Calculated properties

When the (010) surface of Pt3In2Sb [Cmcm] (10.6 Å film) is calculated with hybrid DFT (HSE06), the workfunction is 4.3 eV.

When the (110) facet of Hf₃TiPd₂ [P4mm] (6.8 Å film) is calculated with r2SCAN+SOC, the workfunction is 4.0 eV.

When the (10-10) surface of YPtNi [P-62m] (5.9 Å film) is calculated with DFT-PBEsol, the workfunction is 3.5 eV.

When a (110) film of CaP3 (about 11 Å thick) is calculated with DFT (r2SCAN), the workfunction is 4.0 eV.

When a sheet of Sn3S3Se2Te [Cm] (2 layers) is calculated with rVV10 (remark: doubtful), the workfunction is 5.9 eV.

When the (100) facet of Pt₇Ag₄ [C2/m] (8.9 Å film) is calculated with DFT-PBEsol, the workfunction is 4.9 eV.

We ran HSE03 on the (11-20) facet of hcp gold [P6₃/mmc] (7.1 Å film) (remark: doubtful) and found that its workfunction is 4.9 eV. Measurements on Au (fcc, Fm-3m) find a work function of 5.33 eV.

When the (100) facet of LaRu₂GeN [Cmcm] (7.9 Å film) is calculated with DFT-PBEsol, the workfunction is 3.8 eV.

When the (001) facet of Hf₂ZnC [Cmcm] (4.5 Å film) is calculated with DFT (r2SCAN), the workfunction is 3.5 eV.

We ran r2SCAN+SOC on the (110) facet of TiAuAl [F-43m] (6.4 Å film) and found that its workfunction is 4.2 eV.

When the (10-10) facet of Zr₂NiP₂ [P6₃/mmc] (13.0 Å film) is calculated with hybrid DFT (HSE06), the workfunction is 3.7 eV.

When a (010)-oriented slab of ScZrZn₂ (about 14 Å thick ({110} on the underlying cubic axes), with Y for the outermost Sc) is calculated with DFT-PBEsol, the workfunction is 3.6 eV.

When the (101) facet of WNi₃Zn₂ [P4/mmm] (5.1 Å film) is calculated with r2SCAN+SOC, the workfunction is 4.4 eV.

We ran BLYP on the (100) surface of ZrMoSi [Pnma] (13.9 Å film) and found that its workfunction is 2.2 eV.

When the (10-10) facet of Ni₃Au₂CuSn₆ [P-31m] (12.2 Å film) is calculated with DFT (r2SCAN), the workfunction is 4.6 eV.

When the (110) facet of CaMg₂Ir [Cmcm] (11.7 Å film) is calculated with v2-sregTM, the workfunction is 3.6 eV.